Simulation summary

According to PBEsol, SiGe3 in #115 has a volume per atom of 22.2 Å^3/atom. At the PBE level, LaGe2TaO8 in #119 shows a volume per atom of 13.1 Å^3/atom. According to PET-MAD-S 1.6 (machine-learned potential), ε-SnAg3 in #59 has a volume per atom of 18.9 Å^3/atom. In experiments on it, the volume is 18.49 Å³/atom (diffraction). At the r2SCAN level, Mg3Al in P63/mmc shows a volume per atom of 20.5 Å^3/atom. According to PBEsol, Mo2N in #166 has a volume per atom of 11.8 Å^3/atom. As measured, Mo2N (I41/amd) has a volume of 11.76 Å³/atom (diffraction). According to SevenNet-0 (machine-learned potential), C5Si3 in #156 has a volume per atom of 9.1 Å^3/atom. At the LDA level, BiSb3S3Te3 in #8 shows a volume per atom of 27.2 Å^3/atom. At the PBEsol level, Li2SeS in #186 shows a volume per atom of 17.3 Å^3/atom.